{"formula": "BiLaRb2Te4", "sg": "P2/m", "xc": "r2SCAN meta-GGA", "Rb-site bond length averaged over the 6 nearest neighbours [Å]": 3.686}
{"formula": "Zr3Mo", "sg": "Cmmm", "case": "on the lattice of Ta3Mo", "xc": "r2SCAN meta-GGA", "λep": 1.041, "conduction-electron mean free path at 300 K [nm]": 2.465}
{"formula": "Al2As3Ga", "sg": "C222", "xc": "GFN1-xTB (tight binding)", "Voigt–Reuss–Hill shear modulus [GPa]": 28.62, "VRH Young's modulus [GPa]": 74.59, "Poisson's ratio from the Hill-averaged bulk and shear moduli": 0.303, "empirically predicted hardness HV [GPa]": 4.322, "longitudinal sound speed in the polycrystalline material [km s⁻¹]": 4.854, "vt (polycrystal) [km s⁻¹]": 2.580}
{"formula": "AtH4N", "sg": "Imm2", "case": "(001) in-plane biaxial strain of -1%", "xc": "r2SCAN meta-GGA", "cell volume per atom [Å³ per atom]": 17.1}
{"formula": "AlAs2Ga6P5", "sg": "R3m", "xc": "HSE12", "calculated minimum direct band gap [eV]": 2.434}
{"formula": "Ir5V", "sg": "P4/mmm", "xc": "r2SCAN meta-GGA", "formation enthalpy [eV/atom]": -0.20}
{"formula": "AgCuGeS4Zn", "sg": "I-4", "xc": "HSE06 hybrid DFT", "cell volume per atom [Å³ per atom]": 20.3}
{"formula": "MnO3Zn", "sg": "R-3", "xc": "r2SCAN+rVV10", "magnetization M [μ_B/atom]": 0.60}
{"formula": "CdCo2O3", "sg": "P3m1", "xc": "MACE-MPA-0 (machine-learned potential)", "remark": "not the ground state", "Voigt–Reuss–Hill shear modulus [GPa]": 25.73, "VRH Young's modulus [GPa]": 72.24, "elastic tensor component C11 [GPa]": 174.7, "elastic tensor component C12 [GPa]": 109.2, "elastic tensor component C13 [GPa]": 91.24, "elastic tensor component C33 [GPa]": 195.6}
{"formula": "NbVN", "sg": "P4/nmm", "xc": "r2SCAN+SOC", "formation enthalpy [eV/atom]": -1.00}
{"formula": "Ga3BP3Sb", "sg": "Amm2", "xc": "RS-DDH", "calculated minimum direct band gap [eV]": 1.429}
{"formula": "rock salt gallium telluride", "xc": "r2SCAN meta-GGA", "cell volume per atom [Å³ per atom]": 25.1, "observed": "GaTe (C2/m): volume = 29.94 Å³/atom (diffraction)"}
{"formula": "BiS4Sb3Se2", "sg": "Cm", "xc": "HSE06+D3(BJ)", "cell volume per atom [Å³ per atom]": 24.4}
{"formula": "wurtzite cadmium telluride", "case": "+1% uniaxial deformation along [0001]", "xc": "DFT-LDA", "lowest zone-center optical phonon frequency (negative if imaginary) [cm-1]": 27.62}
{"formula": "NaZn2AlS4", "sg": "I-42m", "xc": "vdW-DF3-opt2", "elastic tensor component C33 [GPa]": 67.34, "elastic tensor component C44 [GPa]": 29.37, "Poisson's ratio from the Hill-averaged bulk and shear moduli": 0.352, "longitudinal sound speed in the polycrystalline material [km s⁻¹]": 5.359, "vt (polycrystal) [km s⁻¹]": 2.558, "θD^el [K]": 310.1}
{"formula": "Br4GaI2MgTl", "sg": "C2", "case": "in the unit cell of TlMgInI2Br4", "xc": "r2SCAN meta-GGA", "mean NN distance [Å]": 2.731, "Ga-site bond length averaged over the 6 nearest neighbours [Å]": 2.660}
{"formula": "SrCa4CdTe6", "sg": "C2/m", "xc": "AM05", "remark": "doubtful: it includes the strain energy of another functional's geometry", "formation enthalpy [eV/atom]": -1.37}
{"formula": "BaFLiS", "sg": "P4/nmm", "xc": "r2SCAN+D4", "lowest zone-center optical phonon frequency (negative if imaginary) [cm-1]": 82.99, "ε∞ (isotropic average)": 3.603, "orientationally averaged refractive index in the long-wavelength limit": 1.898, "birefringence (ne − no)": -0.067}
{"formula": "ZrAu5Sb", "sg": "P4/mmm", "xc": "DFT (PBEsol)", "cell volume per atom [Å³ per atom]": 19.9}
{"formula": "Mn3Pd2", "sg": "P4/mmm", "xc": "DFT (PBEsol)", "remark": "not the ground state; doubtful", "electronic density of states near the Fermi level (within about 0.2 eV) [states/eV per atom]": 0.749, "spin polarization ratio near the Fermi energy [%]": 1.87, "Voigt–Reuss–Hill shear modulus [GPa]": 57.76, "VRH Young's modulus [GPa]": 153.3, "elastic tensor component C11 [GPa]": 226.6, "elastic tensor component C12 [GPa]": 63.36}
{"formula": "ordered CuGa2AsSe1.5S0.5", "sg": "C2", "xc": "r2SCAN meta-GGA", "remark": "doubtful: the gap is so narrow that the bands may be inverted", "electron effective mass [m_0]": 0.06}
{"formula": "AlIn2N5Y2", "sg": "R-3m", "case": "applied [0001]–[11-20] shear of +1.5%", "xc": "DFT (PBEsol)", "lowest zone-center optical phonon frequency (negative if imaginary) [cm-1]": 75.86, "ε∞ (isotropic average)": 8.927, "orientationally averaged refractive index in the long-wavelength limit": 2.988}
{"formula": "Al5Ge", "sg": "Cmmm", "xc": "SG4", "electronic density of states near the Fermi level (within about 0.2 eV) [states/eV per atom]": 0.409}
{"formula": "Al4Ga3Sb7", "sg": "R3m", "xc": "r2SCAN+D3(BJ)", "cell volume per atom [Å³ per atom]": 28.8}